Calculated properties

cubic HgZnAc2 (Fm-3m) | PET-OMat-S (machine-learned potential) | arithmetic mean of the Voigt and Reuss shear moduli: 14.85 GPa | isotropic Young's modulus in the Voigt–Reuss–Hill (VRH) scheme: 39.70 GPa | C11: 51.47 GPa | C12: 35.23 GPa | C44: 22.22 GPa | ν (Hill average): 0.337
cubic germanium telluride (Fm-3m) | LDA | arithmetic mean of the Voigt and Reuss shear moduli: 47.56 GPa | isotropic Young's modulus in the Voigt–Reuss–Hill (VRH) scheme: 113.0 GPa | C11: 185.5 GPa | C12: -2.14 GPa | C44: 29.07 GPa | ν (Hill average): 0.188; vs measured: GeTe (R3m): shear modulus 20 GPa (resonant ultrasound spectroscopy at room temperature); GeTe (rhombohedral, R3m): Young's modulus 58.5 GPa (ceramic, 300 K, derived from ultrasonic sound velocities), Poisson's ratio 0.25 (ceramic, 300 K, derived from ultrasonic sound velocities)
Al4PAs2Sb (Pmm2) | PBEsol | arithmetic mean of the Voigt and Reuss shear moduli: 37.22 GPa | isotropic Young's modulus in the Voigt–Reuss–Hill (VRH) scheme: 94.82 GPa | ν (Hill average): 0.274 | empirically predicted hardness HV: 5.620 GPa | isotropic aggregate VP: 5.771 km/s
rhombohedral InBPSb (R3m) | PET-OMat-S+D3(BJ) (machine-learned potential) | arithmetic mean of the Voigt and Reuss shear moduli: 42.38 GPa | isotropic Young's modulus in the Voigt–Reuss–Hill (VRH) scheme: 106.2 GPa | C11: 130.1 GPa | C12: 36.48 GPa | C13: 36.41 GPa | C33: 171.6 GPa
rhombohedral Cr4HfC5 (R-3m) | PET-OMat-S (machine-learned potential) | arithmetic mean of the Voigt and Reuss shear moduli: 128.7 GPa | isotropic Young's modulus in the Voigt–Reuss–Hill (VRH) scheme: 325.5 GPa | C11: 383.3 GPa | C12: 137.5 GPa | C13: 169.0 GPa | C33: 356.7 GPa
TiIrGe2 (Pmn21) | PET-OMat-S (machine-learned potential) | arithmetic mean of the Voigt and Reuss shear moduli: 40.10 GPa | isotropic Young's modulus in the Voigt–Reuss–Hill (VRH) scheme: 109.8 GPa | ν (Hill average): 0.369 | isotropic aggregate VP: 4.462 km/s | transverse acoustic velocity vT in polycrystalline form: 2.030 km/s | Debye characteristic temperature from elastic data: 268.0 K
hexagonal Sn3As4 (P6_3/m) | PET-MAD-S 1.6 (machine-learned potential) | arithmetic mean of the Voigt and Reuss shear moduli: 13.42 GPa | isotropic Young's modulus in the Voigt–Reuss–Hill (VRH) scheme: 35.76 GPa | C11: 51.77 GPa | C12: 28.72 GPa | C13: 24.28 GPa | C33: 61.83 GPa
rhombohedral Zn6As3P (R-3m) | PET-MAD-S 1.6 (machine-learned potential) | arithmetic mean of the Voigt and Reuss shear moduli: 30.39 GPa | isotropic Young's modulus in the Voigt–Reuss–Hill (VRH) scheme: 79.69 GPa | C11: 112.0 GPa | C12: 48.34 GPa | C13: 48.26 GPa | C33: 119.8 GPa
hexagonal Ca3SSe2 (P-6m2) | PBE | arithmetic mean of the Voigt and Reuss shear moduli: 30.00 GPa | isotropic Young's modulus in the Voigt–Reuss–Hill (VRH) scheme: 74.93 GPa | C11: 89.14 GPa | C12: 30.34 GPa | C13: 24.91 GPa
rhombohedral Zn4CuO5 (R3m) | MACE-MPA-0 (machine-learned potential) | arithmetic mean of the Voigt and Reuss shear moduli: 33.06 GPa | isotropic Young's modulus in the Voigt–Reuss–Hill (VRH) scheme: 91.21 GPa | C11: 190.0 GPa | C12: 104.7 GPa | C13: 85.83 GPa | C33: 200.4 GPa
monoclinic Li4LaCaGe4 (C2/m) | PET-OMAD-S (machine-learned potential) | arithmetic mean of the Voigt and Reuss shear moduli: 24.08 GPa | isotropic Young's modulus in the Voigt–Reuss–Hill (VRH) scheme: 60.42 GPa
zinc-blende GaP (F-43m) | r2SCAN | arithmetic mean of the Voigt and Reuss shear moduli: 59.25 GPa | isotropic Young's modulus in the Voigt–Reuss–Hill (VRH) scheme: 145.2 GPa | C11: 143.1 GPa | C12: 60.52 GPa | C44: 75.51 GPa; vs measured: shear modulus 56.5 GPa, Young's modulus 140 GPa, C11 141.2 GPa (zincblende, single crystal, 300 K, n-type, 1-8e16 cm-3), C12 65.2 GPa (zinc blende), C44 70.47 GPa (single crystal, 300 K)
rhombohedral ZrSi5N8 (R-3m) | PET-OMat-S (machine-learned potential) | arithmetic mean of the Voigt and Reuss shear moduli: 184.7 GPa | isotropic Young's modulus in the Voigt–Reuss–Hill (VRH) scheme: 440.6 GPa | C11: 541.2 GPa | C12: 111.3 GPa | C13: 103.7 GPa | C33: 440.5 GPa
rhombohedral Pb2Pt2YGd (R3m) | PET-OMat-S (machine-learned potential) | arithmetic mean of the Voigt and Reuss shear moduli: 14.35 GPa | isotropic Young's modulus in the Voigt–Reuss–Hill (VRH) scheme: 40.60 GPa | C11: 97.73 GPa | C12: 68.72 GPa | C13: 72.16 GPa | C33: 93.78 GPa
half-Heusler BiNiLu | PET-OMat-S+D3(BJ) (machine-learned potential) | arithmetic mean of the Voigt and Reuss shear moduli: 61.52 GPa | isotropic Young's modulus in the Voigt–Reuss–Hill (VRH) scheme: 150.6 GPa | C11: 187.1 GPa | C12: 43.00 GPa | C44: 55.37 GPa | ν (Hill average): 0.224
CuAu-ordered GaInSb2 | PBE (remark: doubtful: the run may have ended in a false, metastable or unconverged electronic or spin state) | arithmetic mean of the Voigt and Reuss shear moduli: 21.44 GPa | isotropic Young's modulus in the Voigt–Reuss–Hill (VRH) scheme: 54.63 GPa | C11: 69.47 GPa | C12: 21.26 GPa | ν (Hill average): 0.274 | empirically predicted hardness HV: 3.238 GPa